Simulation summary

According to HSE06 hybrid DFT, Al_P⁰ (site 2 of 2) in ordered AlP0.6Sb0.4 (space group Imm2, No. 44) (50 atoms per supercell) (remark: doubtful: the moment doesn't fit the electron count, so bands are partly filled on this k-mesh) has a calculated widest gap near the Fermi level of 0.479 eV, a calculated gap between filled and empty levels of 0.000 eV, a net spin moment of the cell of 1.25 μB and a largest spin moment on one atom of 0.182 μB.

According to HSE06 hybrid DFT, In substituting for Mg in MgLa2GeO6 (space group R-3) (1 in 4) has a calculated widest gap near the Fermi level of 5.177 eV and a calculated gap between filled and empty levels of 0.000 eV.

At the HSE06 hybrid DFT level, Ga substituting for S (site 3 of 8) in AsS2 (space group P21) (1 in 16) shows a calculated widest gap near the Fermi level of 0.815 eV, a calculated gap between filled and empty levels of 0.692 eV, a net spin moment of the cell of 1 μB and a largest spin moment on one atom of 0.103 μB.

According to HSE06 hybrid DFT, a neutral Se interstitial in Pb3Cd3S5Se (space group P1) (24-atom cell) has a calculated widest gap near the Fermi level of 1.612 eV and a calculated gap between filled and empty levels of 1.612 eV.

At the HSE06 hybrid DFT level, Mo_Sn in pyrite-type SnO2 (25% Mo-doped) (remark: doubtful) shows a calculated widest gap near the Fermi level of 1.401 eV. In experiments on undoped SnO2 (P42/mnm), the band gap is 3.5 eV (approximate).

At the DFT (PBEsol) level, v_Al⁰ (site 3 of 6) in scandium indium aluminum nitride (ScInAl6N8) (space group P3m1, No. 156) (48 atoms per supercell) shows a calculated widest gap near the Fermi level of 0.837 eV and a calculated gap between filled and empty levels of 0.000 eV.

At the r2SCAN meta-GGA level, v_O⁰ (site 1 of 4) in potassium bismuth oxide (K3BiO4) (space group P-1, No. 2) (32 atoms per supercell) shows a calculated widest gap near the Fermi level of 1.150 eV and a calculated gap between filled and empty levels of 1.150 eV.

At the DD-r2SCANH level, barium hafnium titanium oxide (Ba3HfTi2O9) (space group P-3m1, No. 164) shows a calculated widest gap near the Fermi level of 4.171 eV and a calculated gap between filled and empty levels of 4.171 eV.

At the HSE06+D3(BJ) level, Hf3Zr2SSe9 (space group P3m1, No. 156) shows a calculated widest gap near the Fermi level of 1.029 eV and a calculated gap between filled and empty levels of 1.029 eV.

According to DFT (PBEsol), copper indium chloride (CuInCl4) (space group I-4, No. 82) has a calculated widest gap near the Fermi level of 1.234 eV and a calculated gap between filled and empty levels of 1.234 eV.

At the HSE06+D3(BJ) level, Nb substituting for Sn (site 1 of 3) in ZrSn3S8 (space group P3m1) (1 in 9) (remark: doubtful) shows a calculated widest gap near the Fermi level of 0.450 eV, a net spin moment of the cell of 0.500 μB and a largest spin moment on one atom of 0.274 μB.

According to HSE06 hybrid DFT, Ta_V in Ag2VPO6 (space group C2/m, No. 12) (1 out of 4) has a calculated widest gap near the Fermi level of 2.778 eV and a calculated gap between filled and empty levels of 2.778 eV.

At the GAM level, Ag_Au in sodium gold carbide (NaAuC2) (space group P4/mmm, No. 123) (1 out of 16) shows a calculated widest gap near the Fermi level of 1.452 eV and a calculated gap between filled and empty levels of 1.452 eV.

According to rMS-RPBEl, a neutral N vacancy (site 2 of 7) in YSc5InN7 (space group Cm) (28-atom cell) has a calculated widest gap near the Fermi level of 0.489 eV and a calculated gap between filled and empty levels of 0.000 eV.

At the DFT (PBEsol) level, Mg_Cu in barium thorium copper sulfide (Ba2ThCu2S5) (space group C2/m, No. 12) (1 out of 6) shows a calculated widest gap near the Fermi level of 0.758 eV and a calculated gap between filled and empty levels of 0.000 eV. Experiment gives undoped Ba2ThCu2S5 (C2/m) a band gap of 1.86 eV (single crystal, single-crystal optical measurement).

At the HSE06 hybrid DFT level, Al_Si (site 2 of 3) in Si7CGe6 (space group R3, No. 146) (1 out of 14) shows a calculated widest gap near the Fermi level of 0.909 eV and a calculated gap between filled and empty levels of 0.000 eV.

According to DD-RSH-CAM, barium hafnium oxide (BaHf2O5) (space group C2/m, No. 12) has a calculated widest gap near the Fermi level of 6.556 eV and a calculated gap between filled and empty levels of 6.556 eV.

According to r2SCAN+D4+SOC, Ca_Sr in strontium silver gold oxide (Sr2AgAuO4) (space group C2/m, No. 12) (1 out of 6) has a calculated widest gap near the Fermi level of 1.790 eV and a calculated gap between filled and empty levels of 1.790 eV.

At the HSE06 hybrid DFT level, Fe_Ti in SrTiSi2O7 (space group Cmcm, No. 63) (1 out of 4) shows a calculated widest gap near the Fermi level of 2.592 eV, a calculated gap between filled and empty levels of 2.592 eV, a net spin moment of the cell of 4 μB and a largest spin moment on one atom of 3.179 μB.

According to PBE0, Pb substituting for Al in LiZn2AlO4 (space group I-42m) (1 in 5) (remark: doubtful) has a calculated widest gap near the Fermi level of 1.640 eV.

According to ωB97X, Sn_Ge in Ba2GeSe4 (space group P21/m, No. 11) (1 out of 4) has a calculated widest gap near the Fermi level of 7.143 eV and a calculated gap between filled and empty levels of 7.143 eV.

At the DD-RSH-CAM level, Pt_Cd in cadmium arsenide (CdAs2) (space group I4122, No. 98) (1 out of 8) shows a calculated widest gap near the Fermi level of 0.682 eV and a calculated gap between filled and empty levels of 0.682 eV. Experiment gives undoped CdAs2 (I4122) a band gap of 1.0 eV (approximate value, crystalline).

At the HSE06 hybrid DFT level, a neutral F vacancy in BiCrF6 (space group R-3) (32-atom cell) shows a calculated widest gap near the Fermi level of 2.505 eV, a calculated gap between filled and empty levels of 2.505 eV, a net spin moment of the cell of 13 μB and a largest spin moment on one atom of 3.634 μB.

At the HSE06 hybrid DFT level, P_O (next to 1 Mg and 3 Ti) in karrooite (MgTi2O5) (1 out of 30) shows a calculated widest gap near the Fermi level of 2.118 eV, a calculated gap between filled and empty levels of 2.118 eV, a net spin moment of the cell of 1 μB and a largest spin moment on one atom of 0.464 μB. Experiment gives undoped MgTi2O5 (Cmcm) a band gap of 3.6 eV (298 K).